Task: estimate the SevenNet-0 (machine-learned potential) result for ordered Hf0.5Zr0.5GeO4 (space group I-4m2, no. 119).
Answer: E_form -2.57 eV/atom

Q: What does r2SCAN give for Zn7SeSTe5 (space group Cm, no. 8)?
A: The E_form is -0.64 eV/atom.

Q: What does PET-MAD-S 1.6 (machine-learned potential) give for BaB6 (space group Pm-3m)?
A: The E_form is -0.53 eV/atom.
Experiment gives BaB6 (Pm-3m) a formation enthalpy of -79.6 kcal/mol (298 K).

Task: estimate the WC result for NiCu7In4 intermetallic (space group P-3m1, no. 164) (remark: doubtful: it includes the strain energy of another functional's geometry).
Answer: E_form 0.03 eV/atom

Task: estimate the rSCAN result for ordered PtGe0.375Si0.625 (space group Pm, no. 6) (remark: doubtful: it includes the strain energy of another functional's geometry).
Answer: E_form -0.59 eV/atom

Q: What does AM05 give for GeSb2Se2Te2 (space group I-4m2) (remark: doubtful: it includes the strain energy of another functional's geometry)?
A: The E_form is -0.04 eV/atom.

Task: estimate the r2SCAN+D3(BJ) result for CdHgCl4 (space group C2/m).
Answer: E_form -1.11 eV/atom

Q: What does PBEsol give for the calcium tin vanadium oxide Ca2SnVO6 (space group P4/mmm, no. 123)?
A: The E_form is -2.43 eV/atom.

Task: estimate the PBE result for FeCo2 intermetallic (space group P-3m1, no. 164) (remark: doubtful: it includes the strain energy of another functional's geometry).
Answer: E_form 0.06 eV/atom

Task: estimate the PBE result for α-germanium(II) sulfide (remark: doubtful: it includes the strain energy of another functional's geometry).
Answer: E_form -0.28 eV/atom
In experiments on it, the formation enthalpy is -69 kJ/mol (orthorhombic).

Task: estimate the MACE-MPA-0 (machine-learned potential) result for the hafnium niobium oxide Hf3NbO8 (space group Pmm2, no. 25).
Answer: E_form -3.40 eV/atom

Q: What does r2SCAN give for TiVO4 (space group Pmc21) (remark: doubtful: it includes the strain energy of another functional's geometry)?
A: The E_form is -2.91 eV/atom.

Q: What does MACE-MPA-0 (machine-learned potential) give for BaSr2Sn3O9 (space group P-3m1)?
A: The E_form is -2.34 eV/atom.

Q: What does LDA give for ordered Ba0.875Ca0.125HfO3 (space group Pm-3m, no. 221) (remark: doubtful: it includes the strain energy of another functional's geometry)?
A: The E_form is -3.92 eV/atom.

Q: What does PBEsol give for AgBiOTe (space group P4/nmm, no. 129)?
A: The E_form is -0.60 eV/atom.

Q: What does PBEsol give for CuAu-I-type GaSb0.5As0.5?
A: The E_form is -0.19 eV/atom.

Task: estimate the PBEsol result for the tantalum niobium phosphide TaNb2P3 (space group Cm, no. 8).
Answer: E_form -1.08 eV/atom

Task: estimate the PBE+D3(BJ) result for AgAsO2 (space group P4mm, no. 99).
Answer: E_form -0.39 eV/atom

Q: What does r2SCAN+D3(BJ) give for germanium disulphide (GeS2) (space group P4_2/nmc, no. 137) (remark: doubtful: it includes the strain energy of another functional's geometry)?
A: The E_form is -0.44 eV/atom.
When GeS2 (P21/c) is measured, the formation enthalpy is -125 kJ/mol (at 298 K, by fluorine bomb calorimetry).

Task: estimate the LDA result for MgCd5S3Se3 (space group P3m1) (remark: doubtful: it includes the strain energy of another functional's geometry).
Answer: E_form -0.69 eV/atom

Task: estimate the AM05 result for magnetite (triiron tetraoxide) (space group Fd-3m, no. 227) (remark: doubtful: it includes the strain energy of another functional's geometry).
Answer: E_form -1.16 eV/atom
As measured, it has a formation enthalpy of -1117.1 kJ/mol, or -1.654 eV/atom (magnetite, 298 K).

Task: estimate the r2SCAN result for BaSrZr2O6 (space group R3m).
Answer: E_form -3.57 eV/atom

Task: estimate the PET-MAD-S 1.6 (machine-learned potential) result for NaPSeTe (space group R3m, no. 160).
Answer: E_form -0.34 eV/atom

Task: estimate the PW91 result for the indium silver hafnium oxide InAgHf2O6 (space group I-42m, no. 121) (remark: doubtful: it includes the strain energy of another functional's geometry).
Answer: E_form -2.32 eV/atom